Formula	Space group	Case	measured	Method	Remark	Result
Sc2SeTe2	-	atomically thin sheet	-	BLYP	-	conduction band minimum below the vacuum level 4.7 eV
Nd2CuO4 (neodymium cuprate)	I4/mmm, no. 139	-	ordered moment = 1.3 μB (for Nd, 0.4 K, neutron diffraction)	DFT-HSE06	-	highest spin magnetic moment among all atomic sites 2.812 Bohr magnetons
B6N5P	P-6m2, no. 187	at a pressure of 4 GPa	-	r²SCAN+D3(BJ)	-	a-axis lattice constant 2.635 Å; c-axis lattice parameter 18.71 Å; density 2.448 g cm⁻³; average nearest-neighbor distance 1.521 Å; minimum distance from B to its nearest neighbors 1.521 Å; longest B–neighbour distance in the first coordination sphere 1.521 Å
SnZrSe4	I-4, no. 82	-	-	DFT-PBE	-	computed bandgap energy 0.9 eV
HfCoNiSi2	I-4m2	+3.6% biaxial strain in the (110) plane	-	RPBE	-	net spin moment 0.1 μB/atom
ordered Ta0.25Nb0.75N	C2/m, no. 12	-	-	DFT-r2SCAN	-	atomic volume 11 Å³ per atom
Au5Ag	P2/m, no. 10	(001) biaxial strain, ε = -1.2%	-	DFT-PBE	-	longest Ag–neighbour distance in the first coordination sphere 2.955 Å; strain perpendicular to the (001) plane 1.619 %
Fe2Co3Pt7Ni2	P4mm	-	-	EAM (force field)	without LO-TO splitting	maximum zone-center phonon frequency (no LO-TO splitting) 244 1/cm